crystal	space group	case	method	result	observed
In3AlSb3As	Cm	-	PET-OMat-S (machine-learned potential)	lowest zone-centre optic mode frequency (negative when imaginary) 45.51 cm⁻¹	-
PtSi	Cmcm	-	DFT-r2SCAN	unit-cell parameter a 3.223 angstrom; b lattice parameter 8.592 angstrom; c 4.638 angstrom; D_calc 11.54 g/cm^3; mean nearest-neighbour distance 2.389 angstrom	PtSi (MnP type, Pnma): density 12.394 g/cm³ (X-ray density)
Sn4SiGe5	Imm2	-3% biaxial strain in the (010) plane	DFT-PBEsol	lowest zone-centre optic mode frequency (negative when imaginary) 32.17 cm⁻¹	-
Rb4K2Au4BrCl	Imm2	-	DFT-HSE06	computed band gap 0.9 eV	-
IrO2	P42/mnm	uniaxially strained by +1% along [100]	OFR2	volume per atom 11 Å³ per atom	unstrained IrO2 (P42/mnm): volume 10.68 Å³/atom (diffraction)
Mg3Zn3S2Te3Se	Cm	-	PET-MAD-S 1.6 (machine-learned potential)	formation energy per atom -1.0 eV/atom	-
VZnSe2	P-4m2	-	MS-B86bl	net spin moment 0.0 μ_B/atom	-
MgS	P42/mnm	on the lattice of MgSe	DFT-r2SCAN	computed lowest direct band-gap energy E_dir 3.413 eV	-
Zr2N2O	I4/mmm	-	HSE12s	computed band gap 2.8 eV	-
MnGeAl	P4/nmm	cell parameters taken from MnCoAl	WC	average DOS within approximately ±0.2 eV of the Fermi level 0.509 states/eV per atom	-
Cs4AuCuAs2	C2/m	+1.5% uniaxial strain along [100]	DFT-PBEsol	lowest zone-centre optic mode frequency (negative when imaginary) 35.60 cm⁻¹	-
FePtNi10	C2/m	uniaxially strained by -2.4% along [010]	DFT-r2SCAN	net spin moment 0.9 μ_B/atom	-
AuCuZn	P3m1	-	DFT-PBEsol	θD^el 245.6 K	-
NbWV2Si4	Pmm2	-	PBEsol+DMFT	computed band gap 0.0 eV	-
Ga3AlP3N	Pmm2	-	DFT-r2SCAN	volume per atom 17 Å³ per atom	-
Ta4AgPd5	Cmmm	-	DFT-PBEsol	θD^el 309.9 K	-
BaPd2Ge	R-3m	-	DFT-r2SCAN	bulk resistivity × MFP, c direction 122.2 10⁻¹⁶ Ω m²	-
CsGaH2	Cmcm	-	PET-OMAD-S (machine-learned potential)	lowest zone-centre optic mode frequency (negative when imaginary) 49.60 cm⁻¹	-
CsKRb2Li4Te4	I4mm	-	DFT-PBEsol	volume per atom 31 Å³ per atom	-
Hf2CSn MAX phase	-	sheared by +6.75% between the [1-100] and [0001] axes	DFT-r2SCAN	mean nearest-neighbour distance 2.433 angstrom; shortest Hf–X distance (X in the first shell) 2.253 angstrom; first-shell Hf bond distance (max.) 2.302 angstrom	-
Pt	-	-	AM05	volume per atom 15 Å³ per atom	volume 15.08 Å³/atom (diffraction)
ZrTi	P-3m1	superlattice, 2/2 stacking	DFT-PBEsol	D_calc 5.895 g/cm^3; mean nearest-neighbour distance 2.908 angstrom; unit-cell parameter a 3.037 angstrom; c 9.812 angstrom; mean bond length at the Ti site for 12-fold coordination 2.972 angstrom; mean bond length at the Zr site for 12-fold coordination 3.082 angstrom	-
LiBiOSe	P4/nmm	under biaxial strain of -2.25% in the (001) plane, other dimensions fixed	r2SCAN+D3(BJ)	computed band gap 1.9 eV	-
InGaAl2N4	P-42m	external pressure of 2.5 GPa	N12	computed band gap 2.2 eV	-